First-principles data

the copper mercury gallium selenide CuHg2GaSe4 (I-42m) was studied in HSE06, where its theoretical largest energy gap near the Fermi level equals 0.468 eV and its theoretical occupied-unoccupied gap equals 0.468 eV. the scandium bismuth sulfide ScBi3S6 (P21/m) was studied in revTPSS, where its theoretical largest energy gap near the Fermi level equals 1.066 eV and its theoretical occupied-unoccupied gap equals 1.066 eV. Na incorporated on the La sublattice in tetragonal LaVO4 (I41/amd) (1 in 6) was studied in DSH, where its theoretical largest energy gap near the Fermi level equals 3.043 eV, its theoretical occupied-unoccupied gap equals 2.514 eV, its total magnetization of the cell equals 2 μB and its largest single-site spin moment (m_max) equals 0.563 μB. When LaVO4 (P21/c) is measured, the optical gap is 3.4 eV (roughly, from a Tauc plot that assumes an indirect gap, at room temperature, by diffuse reflectance, on a polycrystal). La3LuO6 (R-3) was studied in B1WC, where its theoretical largest energy gap near the Fermi level equals 5.119 eV and its theoretical occupied-unoccupied gap equals 5.119 eV. Sr substituting for Ba (site 1 of 2) in BaBr2 (P31m) (1 in 9) was studied in GW (G0W0 from r²SCAN), where its theoretical largest energy gap near the Fermi level equals 5.843 eV and its theoretical occupied-unoccupied gap equals 5.843 eV. Within M05-2X, the indium zirconium fluoride In2ZrF6 (P-3m1) is found to have a theoretical largest energy gap near the Fermi level of 5.802 eV and a theoretical occupied-unoccupied gap of 5.802 eV. alpha-TeO2 (P41212) was studied in MS1, where its theoretical largest energy gap near the Fermi level equals 3.198 eV and its theoretical occupied-unoccupied gap equals 3.198 eV. Experiment gives TeO2 (P41212) an optical gap of 3.75 eV (α). Within HSE06, Br substituting for I (3-fold site) in Zr6CI12 (R-3) (1 in 24) is found to have a theoretical largest energy gap near the Fermi level of 1.197 eV and a theoretical occupied-unoccupied gap of 0.654 eV. Within vdW-DF3-opt2, Sn substituting for Al (site 1 of 2) in GaAl3P4 (Pmm2) (1 in 12) is found to have a theoretical largest energy gap near the Fermi level of 1.476 eV and a theoretical occupied-unoccupied gap of 0.000 eV. Within LC-ωPBE, Pd substituting for Ag in AgC4N3 (Ima2) (1 in 4) (remark: doubtful) is found to have a theoretical largest energy gap near the Fermi level of 7.982 eV. I incorporated on the Se sublattice (site 7 of 9) in Hf5SSe9 (P1) (1 in 18) was studied in HSE06+D3(BJ), where its theoretical largest energy gap near the Fermi level equals 1.150 eV and its theoretical occupied-unoccupied gap equals 0.000 eV. Within HSE06, a neutral vacancy on the Cu sublattice in a sheet of CuGeO3 (30-atom cell) (remark: not the ground state; doubtful) is found to have a theoretical largest energy gap near the Fermi level of 1.913 eV.